First-principles data

When UNi2Sn [Fm-3m] is calculated with DFT (LDA), the atomic volume is 15.8 Å3/atom. Measurements on it find a volume of 17.05 Å³/atom (diffraction). When hexagonal Ti2ZrRuN4 [No. 187] (pressurized to 9 GPa) is calculated with DFT (PBEsol), the atomic volume is 9.9 Å3/atom.